GeSiO4 in Cmmm, (010) surface, 9.2 Å film / MS2 / ionization energy: 7.74 eV
ordered In0.4Al0.6P(100) surface in Imm2, #44, 4.0 Å slab / HSE06 hybrid DFT / ionization energy: 6.31 eV
cubic boron phosphide(110) surface, 9.6 Å slab / DFT (PBE) / ionization energy: 5.57 eV
C (carbon) in Fd-3m, #227, (111) surface, H-terminated 4.1 Å slab / DFT (PBE) / ionization energy: 4.09 eV
Si2N2O, (110) film, about 9 Å thick, with Sb for the outermost N / HSE06@PBE / ionization energy: 5.33 eV
ordered Mg0.8Zn0.2O(010) surface in Immm, #71, 6.3 Å slab / DFT (PBEsol) / ionization energy: 4.95 eV
InSe (indium monoselenide), two-dimensional structure / DFT (PBE) / ionization energy: 5.99 eV
wurtzite GaAs in P63mc, (10-10) surface, 3.5 Å film / DFT (PBE) / ionization energy: 5.30 eV; vs measured: GaAs (F-43m): ionisation energy = 5.47 eV (vacuum-cleaved surface)
anatase (titania), (110) surface, 9.3 Å slab / DFT (PBEsol) / ionization energy: 6.74 eV; vs measured: TiO2 (anatase, I41/amd): ionisation energy = 7.3 eV (valence band maximum relative to vacuum)
AlGa2PAs2(11-20) surface in P3m1, #156, 5.9 Å slab / DFT (PBEsol) / ionization energy: 5.25 eV
SnPbSTe(11-20) surface in R3m, #160, 4.4 Å slab / DFT (PBE) / ionization energy: 4.71 eV
CdO in F-43m, (110) surface, 10.9 Å film / optB88-vdW / ionization energy: 5.95 eV
Bi2Te3 (bismuth(III) telluride) in R-3m, #166, two-dimensional structure, 1-layer slab / DFT-LDA / ionization energy: 5.52 eV; vs measured: Bi2Te3 (R-3m): ionisation energy = 5.3 eV (photoemission threshold)
ZnCd2SSe2(100) surface in I-4m2, #119, 8.4 Å slab / r²SCAN+D3(BJ) / ionization energy: 5.96 eV
MoSeTe in P6_3mc, #186, two-dimensional structure, 1-layer slab / LDA+SOC (remark: doubtful) / ionization energy: 4.93 eV
wurtzite MgTe in P63mc, (10-10) surface, 7.9 Å film / r²SCAN+D4 / ionization energy: 6.08 eV
rh-indium sesquioxide(0001) surface, 12.3 Å slab / rev-vdW-DF2 / ionization energy: 6.52 eV; vs measured: In2O3 (Ia-3): ionisation energy = 8.15 eV
P (phosphorus), antimony substitutional (Sb_P) in a sheet, doped with 3.12% antimony, biaxially strained in-plane by +0.8% / PBE+D3 (remark: doubtful) / ionization energy: 4.95 eV
Si2CGe(11-20) surface in P3m1, #156, 3.4 Å slab / DFT (PBE) / ionization energy: 4.89 eV
AlIn2P3(010) surface in Cc, #9, 6.1 Å slab / DFT-LDA / ionization energy: 5.51 eV
antifluorite sodium selenide(110) surface, 14.5 Å slab / DFT (PBEsol) / ionization energy: 4.62 eV
w-aluminum nitride(10-10) surface, 10.8 Å slab / r2SCAN meta-GGA / ionization energy: 5.80 eV; vs measured: AlN (P63mc): ionisation energy = 9.5 eV (air-exposed epitaxial film, unchanged after sputter and anneal, synchrotron ARUPS)
Sn3SiGeC3(11-20) surface in R3m, #160, 3.6 Å slab / DFT (PBE) / ionization energy: 4.30 eV
SiS2 (silicon disulfide) in P2_1/c, #14, two-dimensional structure, N = 2 layers / DFT-LDA / ionization energy: 6.62 eV
HInO2 in Pmn21, (100) surface, 8.2 Å film / DFT (PBEsol) / ionization energy: 6.26 eV
wurtzite Si0.5Ge0.5(11-20) surface, H-terminated 3.9 Å slab / DFT-LDA / ionization energy: 5.64 eV
B1 lutetium mononitride(001) surface, 14.3 Å slab / r2SCAN meta-GGA / ionization energy: 3.50 eV
NiCdCl4 in C2/m, #12, two-dimensional structure, N = 2 layers / r²SCAN+rVV10 / ionization energy: 7.76 eV
GdCl3 (gadolinium(III) chloride) in P6_3/m, #176, (0001) surface, 4.1 Å slab / DFT (PBE) / ionization energy: 8.11 eV
monoclinic GaTe in C2/m, sheet, 1 layer / PBE0@PBE / ionization energy: 5.61 eV; vs measured: GaTe (C2/m): ionisation energy = 4.95 eV
GaInO3(0001) surface in R-3, #148, 9.4 Å slab / DFT (PBEsol) / ionization energy: 6.43 eV
2H-WS2 in P63/mmc, sheet, 4 layers / rev-vdW-DF2 / ionization energy: 5.38 eV; vs measured: WS2 (R3m): ionisation energy = 5.74 eV (film, 1 layer)